DFT results

formula & space group & case & theory & remark & result & observed \\
\hline
CdCl2-type manganous chloride & - & - & HSE06 & - & calculated band gap E$_{g}$ 5.10 eV & - \\
palladium bismuth telluride Pd$_{2}$BiTe & P-6m2 & - & r²SCAN+rVV10 & - & density 10.43 g/cm3; E$_{compound}$ − E$_{competing}$ phases -7 meV per atom; energy of cohesion 3.85 eV atom⁻¹; total DOS at the Fermi energy 0.46 per eV per atom & - \\
tetragonal spinel lithium zinc niobate & P4$_{3}$22 & - & r²SCAN+rVV10 & - & calculated smallest direct gap 3.57 eV & - \\
intermetallic ScMgRu$_{2}$ & Fm-3m & - & r2SCAN & - & atomic volume 15.6 Å3/atom & - \\
Ti$_{2}$O$_{3}$S & C2 & - & PBEsol, of the electrons alone, at long wavelengths & - & RI 2.901; birefringence magnitude 0.788 & - \\
Hg2MoTe2O8 & C2/c & - & HSE06 & - & atomic volume 24.9 Å3/atom & - \\
LaCu2In & Fm-3m & - & r2SCAN & - & ΔH$_{f}$ -0.29 eV atom⁻¹ & - \\
Mg$_{2}$AsI & P-3m1 & - & r²SCAN+rVV10 & - & ΔH$_{f}$ -0.93 eV atom⁻¹ & - \\
sodium cadmium oxide Na$_{4}$CdO$_{3}$ & Imm2 & - & r2SCAN & - & density 3.51 g/cm3; energy of cohesion 3.09 eV atom⁻¹ & - \\
RbMgH$_{3}$ (rubidium magnesium hydride) & Pm-3m & carriers: holes & a thermal average over PBEsol's bands (fitted to HSE06's) & - & valence-band conductivity effective mass based on HSE06 bands 0.686 mₑ & - \\
InS (indium(II) sulfide) & Pnnm & - & HSE06 & - & calculated smallest direct gap 2.54 eV & smallest direct gap 2.58 eV (orthorhombic, single crystal, 10 K, optical absorption) \\
lithium scandium arsenide LiScAs & Pnma & - & r2SCAN & - & atomic volume 17.2 Å3/atom & - \\
lithium magnesium platinum antimonide LiMgPt$_{2}$Sb$_{2}$ & P-4m2 & - & PBEsol & - & ΔH$_{f}$ -0.63 eV atom⁻¹ & - \\
lutetium hydride Lu$_{3}$H & R3m & - & PBE & - & total magnetic moment per atom 0.17 μB per atom & - \\
sodium yttrium zinc selenide NaYZnSe$_{3}$ & Cmcm & - & r²SCAN+rVV10 & - & density 4.68 g/cm3; E$_{compound}$ − E$_{competing}$ phases 73 meV per atom; energy of cohesion 4.08 eV atom⁻¹ & - \\
strontium lanthanum bromide SrLaBr$_{5}$ & P2$_{1}$/c & temperature: 300 & Boltzmann equation in PET-MAD, on a structure that the potential relaxed and DFT didn't & - & average lattice thermal conductivity at 300 K from the Boltzmann transport equation with a machine-learned potential 0.60 W/(m K); κ$_{L}$ along the highest-κ$_{L}$ direction (BTE, MLIP, 300 K) 0.66 W/(m K); lattice thermal conductivity along the least conductive direction at 300 K (BTE, machine-learned potential) 0.56 W/(m K); ratio of largest to smallest principal lattice thermal conductivity at 300 K from the phonon Boltzmann equation with a machine-learnt potential 1.19; isotropic average of κ$_{l}$ at 300 K in the absence of isotopic disorder (MLFF-based Boltzmann transport calculation) 0.60 W/(m K); avg. phonon linewidth/frequency (300 K, BTE, ML potential) 4.8 % & - \\
BeB$_{2}$S$_{4}$ & Pna2$_{1}$ & - & GW (G₀W₀@r²SCAN) & - & calculated band gap E$_{g}$ 3.76 eV & - \\
intermetallic Th$_{3}$In$_{5}$ & Cmcm & - & PBE & - & ΔH$_{f}$ -0.36 eV atom⁻¹ & - \\
intermetallic CaGa & Cmcm & - & r2SCAN & - & atomic volume 25.7 Å3/atom & - \\
ordered Tc$_{3}$SnSb$_{1.5}$As$_{4.5}$ & C2 & - & r²SCAN+rVV10 & without LO-TO splitting & top zone-centre optical mode 308 1/cm & - \\
WC (tungsten monocarbide) & P6$_{3}$/mmc & - & r2SCAN & - & total magnetic moment per atom 0.00 μB per atom & - \\
LiCdVO4 & Cmcm & temperature: 300 & Boltzmann equation in r²SCAN & - & isotropic average of the lattice thermal conductivity at 300 K at the r2SCAN level 5.7 W/(m K); 300 K lattice thermal conductivity (LTC) in the lowest-κ direction from r2SCAN Boltzmann transport calculations 4.56 W/(m K); ratio of κ$_{L}$ in the most conductive direction to that in the least conductive at 300 K (Boltzmann transport, r²SCAN) 1.38; average relative linewidth ⟨Γ/ω⟩ at 300 K from the r2SCAN phonon Boltzmann equation 3.8 %; r2SCAN BTE coherent share of κ$_{lat}$ at 300 K 6 % & - \\
K3Cu4Se4 & P-6m2 & - & r²SCAN+rVV10 & - & minimum plasma energy over polarizations 0.15 eV; solar absorption efficiency of a flat surface 68 %; LSPR quality factor −ε′/ε″ (λ = 633 nm) 0.00; reflectivity at 633 nm 7 % & - \\
neodymium uranium oxide Nd$_{2}$UO$_{6}$ & Immm & - & r2SCAN & 4f moments left out & total magnetic moment per atom 0.00 μB per atom & - \\